Computed values

TaMo2O6 (space group P-42_1m)
functional: r2SCAN+U
G: 95 GPa
E: 252 GPa

Mg2MnRuN4 (space group I-4)
functional: r2SCAN
magnetic moment per atom: 0.4 μ_B/atom

BaFeTe3 (space group Pca21)
functional: r2SCAN
maximum local magnetic moment: 3.34 Bohr magnetons
magnetization: 0.00 T
magnitude of the spin polarization at the Fermi level: 0.00 %
energy gain of the FM state over the most stable alternative spin configuration: -145 meV per magnetic atom

Si2Bi2Se (space group P2_1/m)
functional: r2SCAN+rVV10
enthalpy of formation: -0.1 eV/atom

alpha-CaAlF5 (space group C2/c)
functional: r2SCAN
G: 40 GPa
E: 105 GPa

Sr3LaZrNb3O12 (space group C2/c)
functional: r2SCAN
V/N: 13 A^3/atom

Sr2Ti2AsF5 (space group R-3m)
functional: r2SCAN+U
calculated density: 4.21 g/cm³
formation energy ΔEcp relative to the most competing phases: 1 meV atom⁻¹

CdHf2O5 (space group Cc), (11-2) surface
functional: r2SCAN
surface energy σ: 1.3 J m⁻²

La3Ti4N8 (space group I4/mmm)
functional: r2SCAN
magnetic moment per atom: 0.0 μ_B/atom

Ti2GeO5 (space group P2_1/c)
functional: r2SCAN+U
calculated density: 4.39 g/cm³
formation energy ΔEcp relative to the most competing phases: 34 meV atom⁻¹

YAu4P2F (space group Cmce)
functional: r2SCAN+rVV10
V/N: 19 A^3/atom

Ni2Pd6Te (space group C2/m)
functional: PBEsol
remark: the magnetic order is undecided
magnetic moment per atom: 0.3 μ_B/atom

Y2BiSe (space group P6_3/mmc), (20-21) slab
functional: r2SCAN
surface energy σ: 0.8 J m⁻²

Ta2NbO8 (space group P1)
functional: r2SCAN
enthalpy of formation: -2.8 eV/atom

LuTaRu4Sn2 (space group R-3m)
functional: r2SCAN
calculated density: 12.60 g/cm³
formation energy ΔEcp relative to the most competing phases: 7 meV atom⁻¹
cohesive energy Ec: 6.02 eV/atom
electronic density of states at the Fermi level N(EF): 0.03 per eV per atom

Nb2Fe3Si (space group P6_3/mmc)
functional: r2SCAN
calculated density: 7.89 g/cm³
formation energy ΔEcp relative to the most competing phases: -13 meV atom⁻¹
cohesive energy Ec: 5.60 eV/atom
electronic density of states at the Fermi level N(EF): 0.94 per eV per atom

Ta2MoFe6 (space group I4_1/amd)
functional: r2SCAN
enthalpy of formation: 0.0 eV/atom

Mo2CrSi2 (space group P4/mbm)
functional: PBEsol
G: 108 GPa
E: 276 GPa

AgRuF4 (space group P2_1/c)
functional: LAK
V/N: 14 A^3/atom

KCrTe2 (space group R-3m)
functional: r2SCAN+rVV10
bulk elastic modulus: 38 GPa

InN (space group P6_3/mmc)
functional: r2SCAN
V/N: 15 A^3/atom
experiment: InN (P63mc): volume 15.39 Å³/atom (diffraction)

Zr6SnSi2 (space group P-62m)
functional: r2SCAN
magnetic moment per atom: 0.0 μ_B/atom

KTlHg2Te4 (space group I-42m), (111) slab
functional: r2SCAN+rVV10
remark: perhaps lowered by a distortion
surface energy σ: 0.2 J m⁻²

AgMo2AsS3 (space group Pm), (101) surface
functional: r2SCAN+rVV10
remark: may be polar
surface energy σ: 0.9 J m⁻²

CrRuTe3 (space group Pmn21)
functional: r2SCAN+rVV10
enthalpy of formation: -0.4 eV/atom

BaTa5Ni3 (space group Cmme)
functional: r2SCAN
remark: the magnetic order is undecided
maximum local magnetic moment: 0.18 Bohr magnetons
magnetization: 0.03 T
magnitude of the spin polarization at the Fermi level: 6 %
energy gain of the FM state over the most stable alternative spin configuration: 0.0 meV per magnetic atom

Tl4HgPdSe4 (space group I-4)
functional: r2SCAN+rVV10
enthalpy of formation: -0.3 eV/atom

CaCoCrVSe6 (space group Cm)
functional: r2SCAN
remark: the magnetic order is undecided
maximum local magnetic moment: 2.85 Bohr magnetons
magnetization: 0.22 T
magnitude of the spin polarization at the Fermi level: 46 %
energy gain of the FM state over the most stable alternative spin configuration: 1 meV per magnetic atom

Cs2HgPb (space group Cmcm)
functional: HSE06
theoretical energy band gap: 0.3 eV

Cu8NiTa10F60 (space group Im-3m)
functional: r2SCAN+U
remark: the magnetic order is undecided
magnetic moment per atom: 0.0 μ_B/atom

Sb2F5 (space group C2)
functional: r2SCAN+rVV10
V/N: 16 A^3/atom

Mn2V3O8 (space group P6_3)
functional: r2SCAN+U
maximum local magnetic moment: 4.11 Bohr magnetons
magnetization: 1.05 T
energy gain of the FM state over the most stable alternative spin configuration: 2 meV per magnetic atom